Calculated properties

Sr2Ca2SbBiO (I4mm, #107); HSE06; volume: 28.3 Å³ per atom
Nb4C5 (I4/m, #87); PBEsol; volume: 11.9 Å³ per atom
Pb6S2SeTe3 (C2/m, #12), +1.5% (001) biaxial strain; r2SCAN; volume: 31.5 Å³ per atom
MoPt4 (R-3m); EAM (force field); volume: 15.2 Å³ per atom
Ni3GeTe2 (P6_3/mmc, #194); rev-vdW-DF2; volume: 18.1 Å³ per atom
ZrMn2Zn3 (P4/mmm, #123); MACE-MPA-0 (machine-learned potential); volume: 15.4 Å³ per atom
rock-salt zirconium nitride (Fm-3m, #225); CHGNet 0.3.0 (machine-learned potential); volume: 12.3 Å³ per atom [expt.: volume = 11.99 Å³/atom (diffraction)]
Ti4AlN4 (I4/m, #87); PBEsol; volume: 10.1 Å³ per atom
Cu4Al3Sn3 (P3m1, #156); r2SCAN; volume: 17.8 Å³ per atom
Ni4In (Imma); HSE03 (remark: doubtful); volume: 13.0 Å³ per atom
Co4NiCu3 (R-3m); PET-OMat-S (machine-learned potential); volume: 11.2 Å³ per atom
CrPd4Au3 (I4/mmm, #139); TM; volume: 15.4 Å³ per atom
FeCo2Al3 (P4/mmm); r2SCAN; volume: 11.4 Å³ per atom
Zn4S3Te (R3m, #160), P = 4 GPa; Stillinger-Weber (force field); volume: 21.5 Å³ per atom
Ba3RuO6 (C2/m); r2SCAN; volume: 16.7 Å³ per atom
Na2AuCoO4 (Pm, #6); PET-OMat-S+D3(BJ) (machine-learned potential); volume: 13.8 Å³ per atom
GeSi4C5 (Cm); GFN1-xTB (tight binding); volume: 11.5 Å³ per atom
Cu2GaBSe4 (Ama2); PBEsol; volume: 19.2 Å³ per atom
Nb6C3N (R3); r2SCAN; volume: 12.9 Å³ per atom
PtPd3Ga4 (R3, #146); r2SCAN; volume: 14.8 Å³ per atom
Cd2STe (R3m, #160), ordered R3m structure with 38% unlike-atom pairs; Stillinger-Weber (force field); volume: 29.1 Å³ per atom
RbNa5As2 (Immm), -1% biaxial strain in the (010) plane; PET-OMat-S (machine-learned potential); volume: 32.2 Å³ per atom
Ba2Cu2AsSbF2 (P4mm, #99); r2SCAN; volume: 21.7 Å³ per atom
AuTaS3 (Cmcm, #63), P = 8 GPa; SevenNet-l3i5 (machine-learned potential); volume: 17.5 Å³ per atom
V3W (Immm, #71); PBEsol; volume: 13.6 Å³ per atom
NiPd2Fe (P4/mmm, #123), +2% (001) biaxial strain; EAM (force field); volume: 13.3 Å³ per atom
barium chromate (I4_1/a, #88), P = 2.5 GPa; HSE06; volume: 15.2 Å³ per atom [expt.: BaCrO4 (Pnma) at ambient pressure: volume = 15.38 Å³/atom (diffraction)]
C16H24Cl2N2O4 (P-1, #2); rVV10; volume: 8.5 Å³ per atom [expt.: volume = 8.71 Å³/atom (100 K, diffraction)]
CrMoIr2 (P2/m, #10); PBEsol; volume: 13.7 Å³ per atom
FeI4 (I-42m); r²SCAN+rVV10; volume: 37.6 Å³ per atom
PNO2F6 (C2/m), at 1 GPa; optPBE-vdW; volume: 11.5 Å³ per atom
MoPt2Se6 (C2/m); rev-vdW-DF2; volume: 21.1 Å³ per atom